DFT results

Compound; Symmetry; lab value; Method; Result
W₅S₆Se₄; Cm, No. 8; -; r²SCAN+D3(BJ); hole effective mass mh* harmonically averaged over directions 0.715 m0
D019 Ti₃Sn; P6₃/mmc, No. 194; -; DFT (PBEsol); D(E) averaged from about 0.2 eV below to about 0.2 eV above EF 1.029 states/eV per atom
Sb2RuAlO6; C2/m; -; RPBE; "D(E) averaged from about 0.2 eV below to about 0.2 eV above EF 0.305 states/eV per atom; spin polarization near the Fermi level -33.17 %; highest spin magnetic moment among all atomic sites 0.421 μ_B"
ThMoB₄; Cmmm, No. 65; volume = 11.35 Å³/atom (diffraction); DFT (r2SCAN); V/N 11.4 Å^3/atom